Simulation summary

crystal & space group & functional & result & experiment \\
\hline
vacancy-ordered double perovskite Cs2SnBr6 & Fm-3m & vdW-DF3-opt2 & unit cell dimension a 10.756 Å & a = 10.79 Å (J1_1 (K2PtCl6 type), diffraction) \\
Laves phase CsBi$_2$ & - & optB88-vdW & unit cell dimension a 9.760 Å & a = 9.76 Å (C15 Cu2Mg type) \\
chalcopyrite ZnSiP2 & I-42d & GGA-PBE & unit cell dimension a 5.419 Å; c-axis length 10.538 Å & a = 5.399, c = 10.45 Å (chalcopyrite, single crystal X-ray diffraction) \\
zincblende BeSe & - & PBE+D3 & unit cell dimension a 5.109 Å & a = 5.14 Å (cF8) \\
Ge1 Li4 S4 & Pnma & r²SCAN0 & unit cell dimension a 14.008 Å; unit-cell parameter b 7.718 Å; c-axis length 6.144 Å & a = 14.034, b = 7.755, c = 6.15 Å (diffraction, on the paper's own axes) \\
dolerophanite (Cu$_2$O(SO$_4$)) & - & MS2 & unit cell dimension a 9.437 Å; unit-cell parameter b 6.313 Å; c-axis length 7.735 Å; ∠(a, c) 123.21 ° & a = 9.37, b = 6.319, c = 7.639 Å (on the paper's own axes) \\
rocksalt NaH & - & vdW-DF3-opt2 & unit cell dimension a 4.789 Å & a = 4.879 Å (fcc) \\
Pd3 Si1 & Pnma & vdW-DF3-opt2 & unit cell dimension a 5.773 Å; unit-cell parameter b 7.584 Å; c-axis length 5.308 Å & a = 5.735, b = 7.555, c = 5.26 Å (diffraction, on the paper's own axes) \\
alpha-CsPbCl$_3$ & - & revPBE & unit cell dimension a 5.834 Å & a = 5.61 Å (cubic perovskite) \\
Ba1 Hg1 Se2 & Pmc2$_1$ & HSE06+D3 & unit cell dimension a 4.304 Å; unit-cell parameter b 14.733 Å; c-axis length 7.521 Å & a = 4.358, b = 14.881, c = 7.59 Å (153 K, diffraction, on the paper's own axes) \\
Ca1 N2 Zn2 & P$\bar{3}$m1 & optB86b-vdW & unit cell dimension a 3.446 Å; c-axis length 5.979 Å & a = 3.464, c = 6.01 Å (powder X-ray diffraction) \\
Ga4 Mn1 & Im$\bar{3}$m & r²SCAN0 & unit cell dimension a 5.657 Å & a = 5.596 Å (cubic PtHg4 type, 300 K, powder X-ray diffraction) \\
B5 Cd1 K3 O10 & P2$_1$/c & SCAN & unit cell dimension a 7.560 Å; unit-cell parameter b 19.027 Å; c-axis length 8.302 Å; ∠(a, c) 120.15 ° & - \\
Er$_2$CdS$_4$ spinel & - & rev-vdW-DF2 & unit cell dimension a 11.135 Å & a = 11.135 Å (spinel) \\
scheelite-type SrMoO4 & I41/a & BLYP & unit cell dimension a 5.524 Å; c-axis length 12.354 Å & a = 5.36, c = 11.94 Å (scheelite) \\
CaGeO$_3$ perovskite & Pnma & AM05 & unit cell dimension a 5.304 Å; unit-cell parameter b 7.454 Å; c-axis length 5.261 Å & a = 5.27 Å (single crystal, 295 K, single-crystal XRD, on the paper's own axes) \\
Rh2 Sn1 Ti1 & I4/mmm & BLYP & unit cell dimension a 4.218 Å; c-axis length 7.472 Å & - \\
B4 U1 & P4/mbm & r²SCAN+D4 & unit cell dimension a 7.073 Å; c-axis length 3.994 Å & a = 7.066, c = 3.97 Å (tetragonal, X-ray diffraction) \\
Fe3 Y1 & R$\bar{3}$m & r²SCAN+D3 & unit cell dimension a 5.158 Å; c-axis length 24.258 Å & a = 5.133, c = 24.6 Å (PuNi3 type) \\
P1 Re2 & Pnma & B3LYP & unit cell dimension a 5.553 Å; unit-cell parameter b 2.981 Å; c-axis length 10.185 Å & a = 5.54, b = 2.939, c = 10.04 Å (diffraction, on the paper's own axes) \\
rutile IrO$_2$ & - & GGA-PBE & unit cell dimension a 4.531 Å; c-axis length 3.180 Å & a = 4.48, c = 3.14 Å (tetragonal) \\
cubic double perovskite Ba$_2$YTaO$_6$ & - & PBE+D3 & unit cell dimension a 8.460 Å & a = 8.423 Å (powder, X-ray diffraction) \\
B2 H4 O4 & P2$_1$/c & HSEsol & unit cell dimension a 7.863 Å; unit-cell parameter b 7.542 Å; c-axis length 7.490 Å; ∠(a, c) 121.21 ° & - \\
C15 LuFe$_2$ & - & optB86b-vdW & unit cell dimension a 7.059 Å & a = 7.217 Å (MgCu2 type) \\
Cs2Ba3(P2O7)2 & P212121 & MS2 & unit cell dimension a 8.972 Å; unit-cell parameter b 9.702 Å; c-axis length 18.792 Å & a = 9.017, b = 9.606, c = 18.689 Å (296 K, diffraction, on the paper's own axes) \\
AlB2-type NbB$_2$ & - & r²SCAN-L & unit cell dimension a 3.100 Å; c-axis length 3.340 Å & a = 3.102, c = 3.285 Å (hexagonal) \\
t-ZrO$_2$ & - & revPBE+D3 & unit cell dimension a 3.599 Å; c-axis length 5.222 Å & a = 3.599, c = 5.159 Å (powder X-ray diffraction) \\
B3 N1 O10 Pb3 & Pnma & HSE & unit cell dimension a 10.516 Å; unit-cell parameter b 8.062 Å; c-axis length 11.224 Å & a = 10.348, b = 7.891, c = 11.212 Å (293 K, diffraction, on the paper's own axes) \\
Au1 I3 Rb1 & C2/m & vdW-DF2 & unit cell dimension a 13.369 Å; unit-cell parameter b 8.142 Å; c-axis length 9.379 Å; ∠(a, c) 116.27 ° & a = 13.447, b = 7.873, c = 8.767 Å (single crystal, 200 K, single-crystal X-ray diffraction, on the paper's own axes) \\
CsOs2O6 & Fd-3m & HSEsol & unit cell dimension a 10.070 Å & a = 10.149 Å (β-pyrochlore) \\
Li2 O4 W1 & R$\bar{3}$ & DFT-LDA & unit cell dimension a 14.043 Å; c-axis length 9.379 Å & a = 14.376, c = 9.616 Å (powder X-ray diffraction) \\
C15 LaPt$_2$ & - & GGA-PBE & unit cell dimension a 7.863 Å & a = 7.755 Å (diffraction) \\